Simulation summary

Crystal, Theory, Result, experimental value
O3-NaRhO2, revPBE, electron band mass 0.91 m0, -
rocksalt scandium nitride, r2SCAN, cell volume per atom 11.4 A^3/atom, volume 10.94 Å³/atom (diffraction)